First-principles data

When RbBr (Fm-3m) is measured, the band gap is 7.7 eV (single crystal). When CsCl-type RbBr is calculated with GW (G0W0@PBE), the calculated bandgap energy is 6.49 eV.
When Eu3FeO in Pm-3m (-2% isotropic strain within the (110) plane) is calculated with PBEsol, the calculated bandgap energy is 0.00 eV.
When GeSiO4 in R-3m is calculated with HSE06@PBE, the calculated bandgap energy is 5.62 eV.
We ran PBE0@PBE on W2Mo2SSe7 in P3m1 and found that its calculated bandgap energy is 1.68 eV.
We ran PBE on cubic PbTiO3 in Pm-3m and found that its calculated bandgap energy is 1.66 eV.
When Mo4SSe7 in P3m1 (-2% isotropic strain within the (0001) plane) is calculated with HSE06@PBE, the calculated bandgap energy is 1.24 eV.
Experiment gives GeO2 (P42/mnm) a band gap of 4.68 eV (rutile). When rutile GeO2 in P42/mnm is calculated with PBE0@PBE, the calculated bandgap energy is 4.18 eV.
As measured, unstrained Ag (Fm-3m) has a band gap of 0 eV (a metal, no gap). When fcc Ag (uniaxial [001] strain of -1%) is calculated with SCC-DFTB (tight binding), the calculated bandgap energy is 0.00 eV.
When Mo4SeS7 in Cm is calculated with PBE+D3(BJ), the calculated bandgap energy is 0.75 eV.
We ran B3LYP on MgPb2TeO6 in Fm-3m (-0.75% isotropic strain within the (001) plane) (remark: doubtful: the step to a band edge, which was taken from another method's bands, may not hold here) and found that its calculated bandgap energy is 4.46 eV.
When Ru6GaSn in P-6m2 is calculated with PBEsol, the calculated bandgap energy is 0.00 eV.
We ran rev-vdW-DF2 on a 2D sheet of MnSiS3 and found that its calculated bandgap energy is 0.00 eV.
When Ni2PtCuAl2 in P-4m2 (pressure: 10 GPa) is calculated with PBEsol, the calculated bandgap energy is 0.00 eV.
We ran r²SCAN+D3(BJ) on CsH2PO4 in P2_1/m ([001] axis strained by -4.5%, remaining dimensions unchanged) and found that its calculated bandgap energy is 6.18 eV.
In the lab, V2O5 (orthorhombic alpha-V2O5, Pmmn) shows an optical gap of 2.47 eV (powder, UV-Vis absorption). We ran r2SCAN on V2O5 in P21/c and found that its calculated bandgap energy is 1.95 eV.
When BP (sphalerite) at ambient pressure is measured, the band gap is 2.1 eV (298 K, approximate). We ran HSE06@PBE on wurtzite BP (pressure: 7.5 GPa) and found that its calculated bandgap energy is 1.39 eV.